crystal & space group & system & measured & method & result \\
\hline
W2MoN3 & P3m1 & neutral W vacancy (site 1 of 4), 48-atom cell, from the pure elements & - & PET-OMat-S (machine-learned potential) & ΔE$_{f}$ 1.71 eV \\
Ni2InSb & Pmn21 & - & - & GGA-PBEsol & E$_{form}$ -0.20 eV per atom \\
(10$\bar{1}$0)-oriented MoNbAs$_{2}$ surface & P$\bar{3}$m1 & 14.4 Å film & - & GGA-PBEsol & workfunction 4.63 eV \\
(11$\bar{2}$0)-oriented CdZnO$_{2}$ surface & R3m & 6.7 Å film & - & GGA-PBEsol & specific surface energy 0.75 J/m^2 \\
2H-molybdenum ditelluride & - & two-dimensional crystal, 1 layer & bulk MoTe2 (P63/mmc): smallest direct gap 1.03 eV (room-temperature photoluminescence) & HSE03 & calculated min. direct gap 1.355 eV \\
Sc$_{4}$GaN$_{5}$ & C2/m & - & - & PET-OMat-S (machine-learned potential) & atomic volume 11.2 Å³ per atom \\
IrNi2Au & Pmmm & - & - & GGA-PBE & K$_{0}$ 195 GPa \\
WMoS$_{4}$ & P$\bar{6}$m2 & molybdenum-site iron (Fe$_{\mathrm{Mo}}$), 1 in 4 & - & HSE & calculated energy gap between occupied and unoccupied states 0.201 eV; maximum site-projected spin moment 2.981 μ_B \\
Ga3PO7 & R3m & neutral O vacancy (2-fold site), 33-atom cell, from the pure elements & - & GGA-PBE & ΔE$_{f}$ 3.97 eV \\
WMo$_{3}$S$_{8}$ & Pmm2 & sulfur-site arsenic (As$_{\mathrm{S}}$) (site 3 of 4), 1 in 16 & - & optB88-vdW & calculated widest DOS gap near the Fermi level E$_{F}$ 0.490 eV; calculated energy gap between occupied and unoccupied states 0.000 eV \\
WVS4 & P-6m2 & Nb substituting for W, 1 in 4 & - & r²SCAN & density of electronic states g(E) within roughly 0.4 eV on either side of the Fermi level 0.272 states/eV per atom; degree of spin polarisation around E$_{F}$ -24.50 %; total magnetization of the cell 3.877 μ_B; maximum site-projected spin moment 0.892 μ_B \\
Pt3Au & Pm-3m & (111) surface, 4.6 Å film & - & GGA-PBE & mean nearest-neighbour (NN) spacing 2.777 Å; slab thickness d between the centres of the outermost atoms 2.820 Å; minimum distance between any two atoms 2.752 Å \\